Simulation summary

| crystal | symmetry | system | measured | theory | calculated band gap [eV] |
|---|---|---|---|---|---|
| Cu2MgGeS2Te2 | Fmm2 | - | - | GW (G0W0 from HSE06) | 1.18 |
| Ca2Sn3O8 | C2/m | -1% uniaxial strain along [010] | - | r2SCAN+D3(BJ) | 3.31 |
| K2SrMgP2 | P-4m2 | - | - | HSE | 1.91 |
| rock-salt GaN | - | +2% uniaxial strain along [001], other dimensions held | unstrained GaN (P63mc): band gap 3.5 eV (bulk) | r²SCAN | 0.88 |
| CuPb2As3 | Cc | +1.5% biaxial strain in the (010) plane | - | DFT-LDA | 0.00 |
| ScPO4 | Cmmm | - | ScPO4 (I41/amd): optical gap 7.5 eV (powder, exciton peak in VUV luminescence excitation spectrum) | GW (G0W0 from r2SCAN) | 3.56 |
| SrHfN2 | P4/nmm | on the lattice of SrTiN2 | - | HSE | 2.28 |
| LaLuS3 | Cmcm | - | - | r²SCAN | 1.07 |
| HfZr4Se10 | P-3m1 | - | - | PBE0-1/3 | 2.07 |
| SrBeSbH | P3m1 | +1.5% uniaxial strain along [0001] | - | DD-PBE0 | 1.95 |
| SrZrO3 | R-3c | - | - | DD-RSH-CAM | 6.43 |
| Cd3HgSTe3 | P3m1 | - | - | GGA-PBEsol | 0.00 |
| Hf3S4Se2 | Cm | - | - | rVV10 | 0.81 |
| SnF2 | C2/m | - | - | GW (G0W0 from r2SCAN) | 3.64 |
| AuN2Te | P-1 | - | - | r2SCAN+rVV10 | 1.12 |
| AlBN2 | R3m | +1.5% uniaxial strain along [0001], other dimensions held | - | HSE | 4.11 |
| SnSiC | Imm2 | on the lattice of GeSiC | - | GGA-PBEsol | 0.00 |
| TiZnBi | I4/mmm | +3.6% shear strain between [110] and [001] | - | OFR2 | 0.00 |
| CaCd5As4 | P-3m1 | on the lattice of CaMg5As4 | - | LAK | 0.23 |
| LaHO2 | P21/m | - | - | r²SCAN | 4.41 |
| RbKCd2As2 | P-3m1 | on the lattice of RbKCd2P2 | - | HSE12 | 0.99 |
| SrCaAuAs | F-43m | - | - | HSE | 0.68 |
| Mg5ZnO6 | P4/mmm | +1% biaxial strain in the (001) plane | - | RS-DDH | 5.73 |
| Sr3CaN2Br2 | R-3m | - | - | HSE | 2.18 |
| MgIn2SnAs4 | I-42m | - | - | evGW0@r2SCAN | 0.93 |
| InBSb2 | R3m | - | - | MS-PBEl | 0.00 |
| Cd2SnGeP4 | I-4 | +3.6% biaxial strain in the (100) plane | - | HSE | 1.04 |
| LaMnSi3 | Fmm2 | - | - | HSE | 0.00 |
| ZnGa2SeSTe2 | P1 | - | - | r2SCAN+D3(BJ)-ATM | 1.74 |
| MgGa2GeN4 | I-42m | on the lattice of MgAl2GeN4 | - | HSE | 3.83 |
| SrCuGe | P63/mmc | +0.8% biaxial strain in the (11-20) plane | - | HSE | 0.00 |
| Rh2PdAuNi4Ge4 | I4mm | +1.6% biaxial strain in the (001) plane | - | HSEsol | 0.00 |